With QSGW, we obtain for CaAu2P4 (Fddd) a calculated Eg of 0.62 eV.
Calculations on Li3ScI6 (C2) with r²SCAN+rVV10 yield an incompressibility of 17 GPa.
With the study of a defect (r²SCAN, against HSE06's band edges), we obtain for Te on Si's site in 4H-SiC (P63mc) a defect formation energy E_f (EF at midgap, most favorable chemical potentials) of 5.36 eV and a defect formation energy at mid-gap on the lowest-energy site under the most favorable growth conditions of 5.36 eV.
With the study of adsorption in HSE06+D4 (starting from r²SCAN's structures), we obtain for the (20-1) Hf2CoSi2 surface (C2/m) an oxygen adsorption energy E_ads at the HSE06-D4 level of -1.84 eV.
Calculations on the (11-20) surface of Sr3GeS4 (R3m) with r²SCAN+rVV10 (remark: a learned potential puts a cut that couldn't be used 0.11 J/m² lower) yield an IE (semilocal DFT) of 3.17 eV and a χ (semilocal DFT) of 1.65 eV.
Calculations on pyrochlore Lu2V2O7 with r²SCAN+U+rVV10 yield an incompressibility of 224 GPa.
Calculations on Ca3Ga2O6 (I4/mmm) with r²SCAN yield a formation energy per atom of -2.68 eV atom⁻¹.
Calculations on Tl3GdI6 (C2) with an estimate of Ce³⁺'s light (PBEsol ΔSCF and a learned potential's force constants) yield an estimated ΔE_Stokes(Ce³⁺) of 0.15 eV and an estimated bandwidth of each component of the Ce³⁺ emission doublet at room temperature of 146 meV.